Simulation summary

compound	space group	system	functional	remark	result	measured
Hf3ZrO8	I-42m	-	HSE06@PBE	-	theoretical energy gap 6.41 eV	-
TaWCo6	P-6m2	-0.75% biaxial strain in the (11-20) plane	EAM (force field)	-	atomic volume 12.3 Å³ per atom	-
GaB4N3As2	Cm	-	PET-OMAD-S+D3(BJ) (machine-learned potential)	-	atomic volume 12.8 Å³ per atom	-
MnS	P63/mmc	at 15 GPa	DFT (PBEsol)	-	electronic density of states near the Fermi level (within about 0.2 eV) 0.445 states/eV per atom; ⟨vF⟩ 2.717 10⁵ m/s; largest local magnetic moment (spin contribution) 2.256 Bohr magnetons	MnS (Fm-3m) at ambient pressure: ordered moment = 4.54 μB (powder, for Mn, 4.2 K, neutron diffraction)
hcp silver	-	-3% biaxial strain parallel to (0001), zero out-of-plane strain	DFT (PBE)	-	⟨vF⟩ 13.16 10⁵ m/s; mean biaxial stress (tension positive) -7.837 GPa	-
Na3PS2Se2	Fmm2	-	DFT (r2SCAN)	-	min. optical phonon freq. at Γ (imag. as negative) 71.31 cm-1	-
TaW4	C2/m	biaxially strained by +2.4% in the (001) plane	EAM (force field)	-	E(ε) − E(0) 28.62 meV per atom; mean biaxial stress (tension positive) 11.50 GPa	-
B2 PdCu	Pm-3m	-	DFT (PBE)	-	⟨vF⟩ 3.717 10⁵ m/s	-
ZrTiSe4	P-4m2	-	DFT (PBEsol)	-	lattice parameter along the a axis 4.498 angstrom; lattice parameter c 6.506 angstrom; volumetric mass density 5.741 g cm⁻³; mean nearest-neighbor separation 2.613 angstrom; shortest bond length from Se to its first coordination sphere 2.582 angstrom; d_max from Se to its first coordination shell 3.376 angstrom	-
ordered GeS0.375Se0.625	C2/m	at 0.5 GPa	DFT (PBE)	-	atomic volume 21.4 Å³ per atom	-
AgHgBiS3	Cc	-	PET-OMAD-S (machine-learned potential)	-	G_Hill 18.06 GPa; Young's modulus (Voigt–Reuss–Hill average) 47.09 GPa; Poisson's ratio (Voigt–Reuss–Hill average) 0.304; longitudinal wave velocity of the polycrystalline aggregate 2.913 km/s; polycrystalline shear wave velocity 1.547 km/s; Debye temperature ΘD from the average sound velocity 182.3 K	-
Mn2PdPtNi4	Pmm2	-	DFT (r2SCAN)	doubtful: it includes the strain energy of another functional's geometry	formation enthalpy -0.28 eV per atom	-
AgCuCl2	R3m	at 6 GPa	DFT (PBEsol)	-	atomic volume 18.7 Å³ per atom	-
ordered Al0.5In0.5Sb	P-4m2	-	SevenNet-0 (machine-learned potential)	-	atomic volume 33.3 Å³ per atom	-
Zr2CSn MAX phase	P63/mmc	+0.75% biaxial strain in the (0001) plane	SCAN	-	electronic density of states near the Fermi level (within about 0.2 eV) 0.368 states/eV per atom	-
fluorite CdF2	Fm-3m	-	DFT-LDA	without LO-TO splitting	highest phonon wavenumber at q = 0 (without LO–TO splitting) 321 cm-1	highest zone-centre phonon = 315 cm⁻¹ (300 K, Raman scattering)
lead(II) oxide	-	2D sheet, uniaxially strained in-plane by +1.5%, normal to a shortest lattice vector	DFT-LDA	-	VBM depth below vacuum 5.10 eV	-
rock-salt lanthanum monosulfide	-	-	DFT-LDA	-	c44 22.72 GPa; Poisson's ratio (Voigt–Reuss–Hill average) 0.299; longitudinal wave velocity of the polycrystalline aggregate 5.120 km/s; polycrystalline shear wave velocity 2.740 km/s; Debye temperature ΘD from the average sound velocity 315.8 K	Debye temperature = 276 K (calorimetric, low-temperature specific heat)
Pt8In2Se	P4/mmm	-	PET-OMat-S (machine-learned potential)	-	c44 39.60 GPa; Poisson's ratio (Voigt–Reuss–Hill average) 0.389; longitudinal wave velocity of the polycrystalline aggregate 3.556 km/s; polycrystalline shear wave velocity 1.517 km/s; Debye temperature ΘD from the average sound velocity 198.4 K	-
Co3NiCu2	Cm	-	RPBE	-	theoretical energy gap 0.00 eV	-
Ga2AlP3	Cm	Cm ordering, 44% unlike pairs	SCAN	doubtful: it includes the strain energy of another functional's geometry	formation enthalpy -0.55 eV per atom	-
zinc-blende copper(I) chloride	F-43m	-	GFN1-xTB (tight binding)	-	atomic volume 20.9 Å³ per atom	volume = 19.90 Å³/atom (diffraction)
ordered Si0.875Ge0.125	P-43m	-	PET-OMAD-S (machine-learned potential)	-	atomic volume 20.3 Å³ per atom	-
ordered Sc0.25In0.75N	Pm-3m	-	DFT (PBEsol)	-	incompressibility 186 GPa	-